Simulation summary

Al2NP (Pmn21), -1% biaxial strain in the (001) plane by PET-MAD-S 1.6 (machine-learned potential) -> E_strain 2.746 meV atom⁻¹, mean in-plane stress (negative in compression) -3.044 GPa
orthorhombic ordered Ge0.125Si0.875 (Pmm2), +3% strain along [001], no Poisson relaxation by M06-2X -> computed energy band gap 2.95 eV
cubic C4CrNb3 (Pm-3m) by SCAN+rVV10 -> net spin moment 0.29 μ_B/atom
orthorhombic N2OScTa (Pmc2_1) by DFT-PBEsol -> hole conductivity effective mass (directional harmonic mean) 0.660 m0, arithmetic mean of the Voigt and Reuss shear moduli 37.21 GPa, E_VRH 103.3 GPa, Poisson's ratio (Voigt–Reuss–Hill average) 0.388, polycrystalline P-wave velocity 5.184 km/s
tetragonal PPd5Si (P4/mmm), fixed Ni5SiP cell by DFT (r2SCAN) -> mean nearest-neighbour distance 2.279 Å, first-shell ⟨d⟩ at the Pd site 2.459 Å
tetragonal C2CuNa (P4/mmm) by DFT-PBEsol (remark: doubtful) -> mean electronic dielectric constant ε∞ 4.888, zero-frequency electronic refractive index (directional average) 2.211
rhombohedral F6Ge4S (R3), at a pressure of 1.5 GPa by HSE06+D3(BJ) -> computed energy band gap 3.87 eV
MgZnSSe (R3m), at 1.5 GPa by DFT (r2SCAN) -> static dielectric constant κ 7.7
cubic MoV3 (Fm-3m) by PET-MAD-S 1.6 (machine-learned potential) -> average volume per atom 14.0 Å³/atom
rhombohedral AsF3O4Sn3 (R3), fixed Sn3PO4F3 cell by B1WC -> computed energy band gap 4.52 eV
cubic Cu4InZr (F-43m) by hybrid DFT (HSE06) -> softest optical mode frequency at q = 0 (negative if unstable) 97.68 1/cm
MgTiGa2 (P4/mmm) by DFT (LDA) -> heat of formation -0.38 eV per atom
tetragonal Fe2MnPd3 (P4/mmm), fixed MnFe2Co3 cell by PBEsol+SOC -> average DOS within approximately ±0.2 eV of the Fermi level 1.277 states/eV per atom, largest local spin magnetic moment μ_spin 3.422 μB, largest single-atom μ_orb (magnitude) 0.057 μB
B2 CoSi, biaxial ε∥ = -1.5%, (001) plane by DFT (r2SCAN) (remark: doubtful) -> strain along the (001) plane normal 1.788 %
L12-ordered CoPt3, +3% biaxial (001) strain at constant perpendicular cell length by hybrid DFT (HSE06) -> net spin moment 0.87 μ_B/atom; vs experimental value: unstrained Co0.25Pt0.75 (Pm-3m): saturation moment per atom = 0.61 μB
tetragonal Br6HfRb2 (I4/m) by DFT-PBEsol -> static dielectric constant κ 8.6
tetragonal CaCsFH2 (P4/mmm) by r2SCAN+D3(BJ)-ATM (remark: without LO-TO splitting) -> maximum zone-center phonon frequency (no LO-TO splitting) 1053 1/cm
orthorhombic O4RhScZn (Imma) by DFT (r2SCAN) (remark: doubtful) -> mean electronic dielectric constant ε∞ 5.407, zero-frequency electronic refractive index (directional average) 2.325
orthorhombic ordered Ta0.25Nb0.75Mo (Pmmm), [010] axis strained uniaxially by -0.8% by PET-OMat-S (machine-learned potential) -> softest optical mode frequency at q = 0 (negative if unstable) 82.09 1/cm
CaAlNbIr2 (I-4m2) by hybrid DFT (HSE06) (remark: doubtful: it includes the strain energy of another functional's geometry) -> heat of formation -0.70 eV per atom
cubic Cr2Ti (Fd-3m) by HSEsol -> average volume per atom 12.7 Å³/atom; vs experimental value: Cr2Ti (P63/mmc): volume = 14.05 Å³/atom (diffraction)
monoclinic AuF6NO2 (P2/m) by HSE06+D3(BJ) -> computed minimum direct band gap 4.412 eV, arithmetic mean of the Voigt and Reuss shear moduli 7.08 GPa, E_VRH 18.33 GPa, Poisson's ratio (Voigt–Reuss–Hill average) 0.294
trigonal AsSbSr (P3m1) by r2SCAN+D3(BJ) -> heat of formation -0.70 eV per atom
Ni3SnN (Pm-3m), +1.5% biaxial strain in the (111) plane by BLYP -> average volume per atom 12.7 Å³/atom